At the r²SCAN+D3(BJ)+SOC level, BaSrS2O8 (R-3) (at 15 GPa) shows a volume of 11.9 A^3/atom.
At the MS-B86bl level, Mg3Sc4Ti (P4/mmm) shows a volume of 23.3 A^3/atom.
According to DFT-PBEsol, KSbTe2 (P4mm) has a volume of 38.2 A^3/atom.
According to PET-OMAD-S (machine-learned potential), Mg2CuAgSb2 (P-4m2) has a volume of 21.0 A^3/atom.
Measurements on AgInTe2 (I-42d) at ambient pressure find a volume of 33.02 Å³/atom (diffraction). At the HISS level, chalcopyrite AgInTe2 (at 1 GPa) shows a volume of 33.0 A^3/atom.
At the r²SCAN+D3(BJ) level, Ca2In2Se5 (P-3m1) shows a volume of 28.4 A^3/atom.
In the lab, ZnO (P63mc) shows a volume of 11.80 Å³/atom (diffraction). At the hybrid DFT (HSE06) level, ZnO (P42/mmc) shows a volume of 12.0 A^3/atom.
At the HISS+SOC level, CdHg2ZnS4 (Cm) (-1.5% uniaxial strain along [100]) shows a volume of 23.5 A^3/atom.
According to rVV10, HfZr2S6 (P-31m) has a volume of 23.0 A^3/atom.
According to DFT (LDA), NaCeOsH6 (F-43m) (at 8 GPa) has a volume of 9.0 A^3/atom.
According to DFT-PBEsol, BeCdHg3S5 (R3m) has a volume of 22.9 A^3/atom.
Experimentally, LiTl (Pm-3m) has a volume of 20.27 Å³/atom (diffraction). At the PET-OMAD-S (machine-learned potential) level, CsCl-type LiTl shows a volume of 19.9 A^3/atom.
According to DFT (r2SCAN), Sn3PbSi2 (Imm2) (+1.2% biaxial strain in the (100) plane) has a volume of 31.2 A^3/atom.
At the MACE-MPA-0 (machine-learned potential) level, NbW4Mo (C2/m) (+1.5% uniaxial strain along [010]) shows a volume of 16.4 A^3/atom.
According to MACE-MPA-0 (machine-learned potential), SrIrNiB2 (I-4m2) has a volume of 15.5 A^3/atom.
According to DFT-PBEsol, SrCa2P2 (P-3m1) has a volume of 27.7 A^3/atom.
At the DFT (LDA) level, ZnPb4S2Te3 (R3m) shows a volume of 34.7 A^3/atom.
At the vdW-DF-cx level, In2Se5 (I4/m) shows a volume of 26.4 A^3/atom.
At the PET-OMAD-S (machine-learned potential) level, GeSi3 (R3m) shows a volume of 20.6 A^3/atom.
At the BEEF-vdW level, TiNiZnIn (F-43m) shows a volume of 15.7 A^3/atom.
According to DFT (r2SCAN), Cu2STe (I-42d) has a volume of 20.7 A^3/atom.
At the TPSS level, Sc3Ge (Pm-3m) shows a volume of 19.9 A^3/atom.
At the r²SCAN+SOC level, HfPd6Cd (P4/mmm) shows a volume of 15.9 A^3/atom.
At the PET-MAD-S 1.6 (machine-learned potential) level, Ca2CdZn2Te5 (I-4m2) shows a volume of 35.5 A^3/atom.
According to SevenNet-0 (machine-learned potential), wolframite-type ScTaO4 (P2/c) (+0.75% biaxial strain in the (010) plane) has a volume of 12.1 A^3/atom.
At the DFT (LDA) level, La2AsTe (R-3m) shows a volume of 30.2 A^3/atom.
At the DFT-PBEsol level, KCaBiI6 (P312) (+0.8% biaxial strain in the (0001) plane) shows a volume of 45.3 A^3/atom.
According to B3LYP, Li2InGaSe4 (I-4) has a volume of 25.9 A^3/atom.
According to mBEEF, TiPtSi (F-43m) has a volume of 16.5 A^3/atom.
Experimentally, SiC (R3m) has a volume of 10.35 Å³/atom (diffraction). At the DFT (LDA) level, SiC (Pnnm) shows a volume of 10.6 A^3/atom.
At the DFT-PBEsol level, PtSi2 (Fm-3m) shows a volume of 15.9 A^3/atom.
At the DFT (LDA) level, InAlSb2 (Pmm2) shows a volume of 30.9 A^3/atom.